Simulation summary

PBEsol run on CsBrF6 [R-3m] finished: volume = 19.3 Å³/atom; vs experimental value: CsBrF6 (R-3): volume = 17.48 Å³/atom (diffraction)
HSE06 run on IrCo₄ [R3̄m, no. 166] finished: energy of formation = -0.14 eV/atom
SevenNet-0 (machine-learned potential) run on RhAuAg4 [Pmmm] (remark: without LO-TO splitting) finished: top optical phonon = 172 cm-1
WC run on Hf₂ZrN [Cmmm, no. 65] finished: density of states within about 0.2 eV of the Fermi level = 0.453 states/eV per atom, mean Fermi velocity = 3.856 10⁵ m/s
HSE06 run on SrAu₂Ga [R3̄m, no. 166] finished: energy of formation = -0.56 eV/atom
HSE06 run on ordered Ge₀.₃Si₀.₇ [R3m, no. 160], under biaxial strain of -0.75% in the (0001) plane finished: lattice constant a = 3.865 Å, lattice constant c = 47.81 Å, density = 3.338 g/cm³, mean distance to the nearest neighbour = 2.361 Å, shortest distance from Si to its first shell of neighbours = 2.346 Å, longest distance from Si to its first shell of neighbours = 2.405 Å
r2SCAN run on Rh₂CoSb [I4/mmm, no. 139] (remark: without LO-TO splitting) finished: top optical phonon = 225 cm-1
LDA run on Ba₄HfGe₃O₁₂ [P4/mmm, no. 123] (remark: doubtful) finished: hole mass (harmonic mean over directions) = 1.137 m_e
MACE-MPA-0 (machine-learned potential) run on D019 MoCo₃ finished: volume = 11.6 Å³/atom; vs experimental value: volume = 11.69 Å³/atom (diffraction)
PET-OMat-S (machine-learned potential) run on NiSn₂Pb₂ [Immm, no. 71] finished: volume = 26.3 Å³/atom
N12-SX run on Ca₃Mg₃Ga₂ [P6̄2m, no. 189] finished: computed band gap = 0.00 eV
DD-r2SCANH run on Ba2HFI2 [P-4m2], on the lattice of Ba2HFBr2 finished: computed smallest direct gap = 5.229 eV